trigonal Ge2InSbTe5 (#164), P-3m1 chemical order, 0% hetero-pairs / DFT (PBEsol) / DOS near E_F (about ±0.4 eV): 0.234 states/eV per atom
trigonal Al2InN2As (#156) / DFT (PBEsol) / DOS near E_F (about ±0.2 eV): 0.139 states/eV per atom
AlNbO4 (Cmmm), +3% uniaxial strain along [001], other dimensions held / HSE06@PBE / calculated band-gap energy: 3.59 eV
trigonal GaIn2Sb3 (#156) / PET-OMat-S+D3(BJ) (machine-learned potential) / volume per atom: 33.0 Å³ per atom
tetragonal Pt3FeCo4 (#139), under biaxial strain of +2% in the (001) plane / DFT (PBE) / density of states at the Fermi energy: 1.204 states/eV per atom / maximum atom-resolved spin moment: 2.996 Bohr magnetons / avg. in-plane stress (+ = tension): 4.641 GPa
tetragonal PdNi (#99) / SCAN / DOS near E_F (about ±0.4 eV): 0.946 states/eV per atom / near-E_F spin polarization: -64.70 % / maximum atom-resolved spin moment: 0.995 Bohr magnetons
HfNbSeSTe2, sheet, +4.8% uniaxial strain in its plane, at right angles to a shortest lattice vector / DFT (PBEsol) / work function φ: 4.80 eV
orthorhombic Mo4W3 (#69) / DFT (PBE) / unit-cell edge length a: 3.173 Å / cell parameter along the b axis: 4.489 Å / unit cell dimension c: 31.39 Å / calculated density: 13.89 g cm⁻³ / average nearest-neighbor distance ⟨d_NN⟩: 2.741 Å / shortest W–neighbor distance in the first coordination shell: 2.748 Å
MoCo2Al (Fm-3m) / DFT-LDA / maximum atom-resolved spin moment: 0.814 Bohr magnetons
tetragonal Sn2BaPAs (#99) / PET-OMAD-S (machine-learned potential) / formation energy: -0.28 eV atom⁻¹
face-centered cubic Au / DFT (PBEsol) / volume per atom: 17.0 Å³ per atom; vs experiment: volume = 16.96 Å³/atom (diffraction)
tetragonal AlIn2NSb2 (#119) / DFT-LDA / DOS near E_F (about ±0.2 eV): 0.309 states/eV per atom / C11: 68.92 GPa / C12: 77.97 GPa / C13: 58.19 GPa / C33: 78.41 GPa / C44: 27.68 GPa
tetragonal TiNbBa2O6 (#123), sheared by +2.25% between the [100] and [001] axes / DFT (PBEsol) (remark: without LO-TO splitting) / highest Γ-point phonon frequency: 670 cm-1
cubic AlAuHf (#216) / optB88-vdW / volume per atom: 20.5 Å³ per atom
tetragonal TaYO4 (#115) / optB88-vdW / volume per atom: 11.5 Å³ per atom; vs experiment: TaYO4 (P2/c): volume = 12.22 Å³/atom (diffraction)
L12-ordered Ni3Co / WC / net magnetic moment μ: 0.92 Bohr magnetons per atom; vs experiment: Ni3Co (alloy, Fm-3m): saturation moment per atom = 0.9625 μB (magnetic induction)